Calculated properties

compound & symmetry & case & lab value & theory & remark & result \\
\hline
Ga2TeSe & Cm & - & - & LDA & - & density of states within about 0.2 eV of the Fermi level 0.018 states/eV per atom \\
Sc7AlN8 & C2/m & - & - & PBEsol & - & shear modulus (Hill average) 162.3 GPa; Young's modulus (Hill average) 389.3 GPa \\
HfSeTe & P3m1 & - & - & LDA & - & formation energy -1.1 eV per atom \\
ordered SnS$_{1.25}$Se$_{0.75}$ & Cm & Cm configuration, 33% heteroatomic pairs & - & PBE+D3(BJ) & - & hole mass (harmonic mean over directions) 0.581 m_e \\
GaCu$_2$ScO$_4$ & P-3m1 & at p = 6 GPa & - & PBEsol & - & change in volume -3.768 % \\
ordered PbSe$_{0.5}$Te$_{0.5}$ & P2/m & P4/mmm ordered phase & - & r2SCAN & - & energy relative to the Pm order 24.29 meV/atom \\
ordered Ga$_{0.5}$Al$_{0.5}$P & R3m & +3% (11-20) biaxial strain, out-of-plane dimension fixed & - & PBE & - & mean electron effective mass 0.12 electron masses \\
GaTaO4 & I41/amd & - & GaTaO4 (P2/c): band gap = 4.61 eV (powder, diffuse reflectance) & PBE0@PBE & - & calculated band gap 6.5 eV \\
ordered In$_{0.4}$Ga$_{0.2}$Al$_{0.4}$P & R3m & (10-10) plane strained biaxially by +0.5% & - & PBE & - & calculated band gap 1.2 eV \\
Sn$_5$CuO$_6$ & P4mm & - & - & LDA & doubtful: it includes the strain energy of another functional's geometry & formation energy -1.4 eV per atom \\
Al$_4$GaScN$_6$ & Cm & - & - & PET-MAD-S 1.6 (machine-learned potential) & - & shear modulus (Hill average) 100.1 GPa; Young's modulus (Hill average) 254.8 GPa; Poisson's ratio (Hill average) 0.272; longitudinal speed of sound in a polycrystal 9.192 km/s; transverse speed of sound in a polycrystal 5.141 km/s; elastic Debye temperature 761.4 K \\
indium monoselenide & - & ultrathin sheet, both in-plane lattice constants changed by +1.5% & - & HSE06@PBE & - & calculated band gap 1.7 eV \\
cubic scandium nitride & - & - & bulk modulus = 221 GPa (powder, synchrotron XRD in a diamond anvil cell to 53.9 GPa) & PBEsol & - & bulk modulus 216 GPa \\
ordered In$_{0.2}$Ga$_{0.4}$Al$_{0.4}$As & Imm2 & - & - & SevenNet-l3i5 (machine-learned potential) & - & lowest optical phonon at the zone centre (negative if imaginary) 57.08 cm⁻¹ \\
Zn$_2$Na & P6/mmm & at p = 8 GPa & - & PW91 & - & density of states within about 0.2 eV of the Fermi level 0.271 states/eV per atom \\
ordered Na$_{0.5}$Li$_{0.5}$AlO$_2$ & Pc & (100) plane strained biaxially by -2% & - & PBE & - & volume 11 Å³ per atom \\
ordered Zr$_{0.5}$Ti$_{0.5}$Cu & P4mm & (001) plane strained biaxially by +1% & - & EAM (force field) & - & volume 15 Å³ per atom \\
Sr2CuO4 & I4/mmm & -1.5% uniaxial strain along [001] & - & vdW-DF & - & volume 14 Å³ per atom \\
rock-salt ZrN & Fm-3m & - & volume = 11.99 Å³/atom (diffraction) & r2SCAN & - & volume 12 Å³ per atom \\
MnBiS$_3$ & C2/m & (010) plane strained biaxially by +2.25% & - & r²SCAN+rVV10 & - & net magnetic moment 0.0 μB per atom \\
sodium tetrachlorobismuthate & - & ultrathin sheet, both in-plane lattice constants changed by +1% & - & PBEsol & - & mean distance to the nearest neighbour 2.716 Å; height between the outermost atoms 3.058 Å; shortest distance from Cl to its first shell of neighbours 2.665 Å; longest distance from Cl to its first shell of neighbours 2.998 Å \\
MnPd & Pm-3m & - & a = 3.16 Å (β, CsCl type, approximate) & LDA & not the ground state & density 9.646 g/cm³; mean distance to the nearest neighbour 2.623 Å; lattice constant a 3.029 Å; mean distance from the Pd site to its 8 nearest neighbours 2.623 Å \\
ZrSc$_2$SrO$_6$ & P4/mmm & - & - & PBE & - & calculated smallest direct gap 1.427 eV \\
cesium manganese iodide & P6$_3$/mmc & +2.4% shear, axes [1-100] and [0001] & unstrained CsMnI3 (P63/mmc): ordered moment = 3.7 μB (powder, for Mn, neutron diffraction) & LDA & - & largest spin moment on one atom 4.202 μB; energy relative to the unstrained cell 0.320 meV/atom; shear stress 0.126 GPa \\